Bi<sub>2</sub>MgO<sub>6</sub> (space group P4<sub>2</sub>/mnm)
functional: r²SCAN
volume: 12.8 Å³ per atom

rock-salt GeSe (space group Fm-3m)
functional: r2SCAN+rVV10
volume: 21.9 Å³ per atom
experimental value: GeSe (Pnma): volume = 22.91 Å³/atom (diffraction)

CaPbO<sub>2</sub> (space group P-6m2)
functional: r2SCAN+D3(BJ)
volume: 15.5 Å³ per atom

GaInN<sub>2</sub> (space group P3m1)
functional: r2SCAN+rVV10
volume: 13.4 Å³ per atom

CdMgSn2O6 (space group R3), -2.4% biaxial strain in the (11-20) plane
functional: MACE-MPA-0 (machine-learned potential)
volume: 12.1 Å³ per atom

BaSrHf2O6 (space group P4/mmm)
functional: RPBE
volume: 14.8 Å³ per atom

MgSn<sub>2</sub>S<sub>3</sub> (space group P4/nmm)
functional: rev-vdW-DF2
volume: 25.7 Å³ per atom

lithium indium oxide (space group R-3m), uniaxial strain ε = +0.75% along [0001]
functional: PET-OMAD-S (machine-learned potential)
volume: 10.9 Å³ per atom